We ran LDA on Ge2Sb2Se5 (Cm) and found that its calculated band gap is 0.15 eV.
We ran r²SCAN on TiS2 (P-3m1) (with the lattice vectors of SnS2) and found that its calculated band gap is 0.45 eV. In the lab, TiS2 (P-3m1) shows a band gap of 0.3 eV (give or take 0.1, an indirect gap, at an unstated temperature, by angle-resolved photoemission, on a nearly stoichiometric sample).
We ran r²SCAN on AlY2BN4 (Cm) (at 10 GPa) and found that its calculated band gap is 2.24 eV.
We ran PBE+D3(BJ) on In4PAs3 (I-42m) and found that its calculated band gap is 0.00 eV.
When NiPtMn6 (P4/mmm) is calculated with PBEsol, the calculated band gap is 0.00 eV.
When cubic perovskite ZrBaO3 ((001) plane strained biaxially by -3%) is calculated with HSE06, the calculated band gap is 4.61 eV. As measured, unstrained ZrBaO3 (perovskite, Pm-3m) has a band gap of 5.0 eV (powder, optical spectroscopy).
We ran LAK on Hf3W3Ga2 (R32) (+0.5% biaxial strain in the (0001) plane) and found that its calculated band gap is 0.00 eV.
We ran HSEsol on GaInB2N4 (P-42m) and found that its calculated band gap is 3.04 eV.
When InFe2GaO6 (P-3m1) (+1.5% biaxial strain in the (10-10) plane) is calculated with PBE, the calculated band gap is 0.00 eV.
When HfAl2PbO6 (Imm2) is calculated with HSE06@PBE, the calculated band gap is 4.56 eV.
When spinel Sc2ZnO4 ((001) plane strained biaxially by -1%) is calculated with B3LYP, the calculated band gap is 5.22 eV.
When Mn3Co3Sn2 (Amm2) (-3% biaxial strain in the (001) plane, other dimensions held) is calculated with r²SCAN, the calculated band gap is 0.00 eV.